Ag3TeS in No. 2; r²SCAN+rVV10; average volume per atom 22 Å3/atom
FeCo4Ga intermetallic in No. 12; DFT-r2SCAN; bulk modulus B 180 GPa
Cs2SiCl6 in Fm-3m; DFT-HSE06; calculated Eg^dir 4.61 eV
rubidium tungsten oxide (Rb2W2O7) in No. 15; DFT-HSE06; calculated Eg^dir 6.10 eV; calculated Eg^SOC 6.01 eV
ScAu2In intermetallic in No. 225; DFT-r2SCAN; average volume per atom 19 Å3/atom [experimental value: volume 18.73 Å³/atom (diffraction)]
magnesium boride (MgB4) in No. 62; DFT-r2SCAN; average volume per atom 9 Å3/atom [experimental value: volume 9.04 Å³/atom (diffraction)]
GaAg2BSe4 in No. 82; AFQMC on the volume (with the RPA's size correction); AFQMC bulk modulus 71.7 GPa; V0 (AFQMC) 21.58 Å3/atom; ΔV/V (AFQMC − DFT) -0.2 %
Al2MgSiN4 in No. 121; diffusion Monte Carlo on cohesion (with LDA's fixed nodes, against r²SCAN); ΔE_coh (DMC − DFT) 0.02 eV per atom
scandium aluminum oxide (Sc3AlO6) in No. 148; DFT-PBEsol; net magnetization 0.0 μB per atom
scandium nickel boride (Sc2Ni21B6) in No. 225; DFT-r2SCAN; bulk modulus B 230 GPa
La2Ir2Cd intermetallic in No. 15; DFT-r2SCAN; net magnetization 0.0 μB per atom
CuZn2GaTe4 in I-4; DFT-r2SCAN; net magnetization 0.0 μB per atom
manganese iron boride (MnFeB) in No. 12, (001) slab; DFT-r2SCAN; WF 3.9 eV
thorium ruthenium germanide (ThRu2Ge2) in No. 139, (105) slab; DFT-r2SCAN; γ_surf 1.5 J m-2
NiGaSn intermetallic in No. 62; DFT-r2SCAN; ΔEf -0.2 eV per atom
silver zinc indium telluride (AgZnInTe3) in No. 21; G₀W₀@r²SCAN, before the exciton; calculated Eg (G0W0, no excitonic correction) 1.05 eV
MoTe2O7 in No. 14; DFT-HSE06; calculated energy band gap 4.0 eV
CoC6O2N6H8 in No. 12; DFT-HSE06; calculated Eg^dir 4.21 eV
MgPdBe4 intermetallic in No. 216; the RPA on formation and cohesion (on r²SCAN's orbitals); RPA cohesive energy 3.28 eV per atom; compound formation energy from RPA total energies -0.332 eV per atom
Zr2Ru5Si3 in Cmc21; DFT-r2SCAN; net magnetization 0.0 μB per atom
Li4SnSe4 in Pnma; DFT-HSE06; calculated Eg^dir 2.68 eV
ErNiSi in Pnma, (101) surface, no spin; DFT-r2SCAN; γ_surf 1.3 J m-2
Na2ZnSn3 intermetallic in No. 8, temperature: 300, bands: hse06, doping: 20; Boltzmann transport at a constant relaxation time (r²SCAN's bands fitted to HSE06's, with spin-orbit coupling); n-type Seebeck coefficient S (CRTA, n = 10²⁰ cm⁻³, T = 300 K) -2 μV/K; conductivity effective mass at an electron concentration of 10²⁰ cm⁻³ and 300 K 0.32 m_e; complexity factor Nv*K* at an electron doping level of 10²⁰ cm⁻³ and T = 300 K 2.5; CRTA Seebeck coefficient α at a p-type carrier density of 10²⁰ cm⁻³ and 300 K -2 μV/K; hole conductivity effective mass m*c (p = 10²⁰ cm⁻³, T = 300 K) 0.43 m_e; complexity factor (p-type, 10²⁰ carriers/cm³, 300 K) 2.0
iron tin silicide (Fe3SnSi2) in No. 191; DFT-r2SCAN; magnetisation μ_0M computed with the r²SCAN functional 0.00 T